How well do first-principles methods describe NaSe2 (I-42d)?

Volume
- calculated, r2SCAN+rVV10: 25.77 Å³/atom
- lab: 26.44 Å³/atom (diffraction)

Lattice constant a
- calculated, DFT-r2SCAN: 10.27 Å
- lab: 10.193 Å (diffraction)

Lattice constant c
- calculated, DFT-r2SCAN: 12.11 Å
- lab: 12.218 Å (diffraction)